DFT results

half-Heusler TiRhSb [F-43m] was studied in r2SCAN+rVV10, where its theoretical density equals 8.03 g/cm3, its decomposition energy ΔE_d (compound minus competing phases) equals -268 meV per atom and its atomization energy per atom equals 5.45 eV/atom. Within r2SCAN+rVV10, CsCoSnO4 [Pmmn] is found to have a modulus of rigidity (G) of 35 GPa and a modulus of elasticity of 92 GPa. Within r2SCAN meta-GGA, Fe2 Ni1 O6 Os1 [#146] is found to have an E_f of -1.3 eV/atom. Within r2SCAN meta-GGA, Al4 Mn3 Rh1 [#123] is found to have an atomic volume of 14 Å3/atom. caesium chromium tribromide [#194] was studied in DFT (PBE), where its site magnetic moment (max.) equals 3.51 Bohr magnetons, its μ_0M_s equals 0.00 T and its energy gain of the FM state over the most stable alternative spin configuration equals -9 meV per magnetic atom. Pt1 Sb1 U1 [#44] was studied in DFT (PBE), where its site magnetic moment (max.) equals 2.32 Bohr magnetons, its μ_0M_s equals 0.00 T, its magnitude of the spin polarisation of the Fermi-level density of states equals 0.0 % and its energy gain of the FM state over the most stable alternative spin configuration equals -45 meV per magnetic atom. Within r2SCAN meta-GGA, Mn1 Na1 Si1 [#129] (remark: the magnetic order is undecided) is found to have a site magnetic moment (max.) of 3.32 Bohr magnetons, a μ_0M_s of 0.00 T, a magnitude of the spin polarisation of the Fermi-level density of states of 0.0 % and an energy gain of the FM state over the most stable alternative spin configuration of -2 meV per magnetic atom. Be1 H8 Li2 N4 [#121] was studied in HSE06 hybrid DFT, where its E_f equals -0.5 eV/atom. Ge3 La1 [#166] was studied in r2SCAN meta-GGA, where its total magnetic moment per atom equals 0.0 μB/atom. LiBO2 [R-3m] was studied in PBE0, where its total magnetic moment per atom equals 0.0 μB/atom. Within r2SCAN meta-GGA, K2MnCl6 [Fm-3m] is found to have an atomic volume of 25 Å3/atom. Experimentally, it has a volume of 24.92 Å³/atom (diffraction). Within r2SCAN+D4, ZnSe2 [P-421m] is found to have an E_f of -0.5 eV/atom. europium oxide chloride [#59] was studied in DFT (PBE), where its E_f equals -2.5 eV/atom. In experiments on EuOCl (P4/nmm), the formation enthalpy is -903.4 kJ/mol (solution calorimetry in 1.000 N HCl). Within r2SCAN meta-GGA, Ba1 Cd2 P2 [#194] is found to have an E_f of -0.7 eV/atom. Within r2SCAN+U, Fe1 Mn1 Nb1 O6 [#33] is found to have a total magnetic moment per atom of 0.2 μB/atom. lithium cyanide [#186] was studied in r2SCAN meta-GGA, where its atomic volume equals 15 Å3/atom. Measurements on LiCN (Pnma) find a volume of 17.69 Å³/atom (diffraction). TbHfN2F [P3m1] was studied in r2SCAN meta-GGA, where its theoretical density equals 9.85 g/cm3 and its decomposition energy ΔE_d (compound minus competing phases) equals 196 meV per atom. Cs2 H4 Mg1 [#139] was studied in r2SCANh, where its computed energy band gap equals 4.1 eV. Bi1 Ca1 Cl1 O2 [#107] was studied in r2SCAN meta-GGA, where its computed energy band gap equals 2.7 eV. C40 vanadium disilicide was studied in PBEsol, quasi-harmonic to first order, where its PBEsol coefficient of linear thermal expansion (CLTE) at room temperature, averaged over the three axes equals 7.9 ppm/°C, its PBEsol mean coefficient of linear thermal expansion (CLTE) between 300 and 1000 K equals 9.1 ppm/°C, its Grüneisen γ (PBEsol, 300 K) equals 1.54 and its α_V B_T (300 K, PBEsol) equals 4.33 MPa/K. Experiment gives it a linear thermal expansion coefficient of 11.2 10⁻⁶/K (C40). Within r2SCAN+rVV10, K2AgNbS4 [Fddd] is found to have a total magnetic moment per atom of 0.0 μB/atom. NiFeVO5 [C2/c] was studied in r2SCAN+U, where its theoretical density equals 4.25 g/cm3. potassium monoferrite [#46] was studied in r2SCAN meta-GGA, where its site magnetic moment (max.) equals 3.48 Bohr magnetons, its μ_0M_s equals 0.00 T and its energy gain of the FM state over the most stable alternative spin configuration equals -471.2 meV per magnetic atom. When KFeO2 (Pbca) is measured, the ordered moment is 3.91 μB (for Fe). Within r2SCAN+rVV10, As2 Cr3 O2 Sr2 [#139] is found to have a site magnetic moment (max.) of 3.11 Bohr magnetons, a μ_0M_s of 0.00 T, a magnitude of the spin polarisation of the Fermi-level density of states of 0.0 % and an energy gain of the FM state over the most stable alternative spin configuration of -212 meV per magnetic atom. Experiment gives As2 Cr3 O2 Sr2 (I4/mmm) an ordered moment of 3.1 μB (for Cr, 4 K, neutron powder diffraction).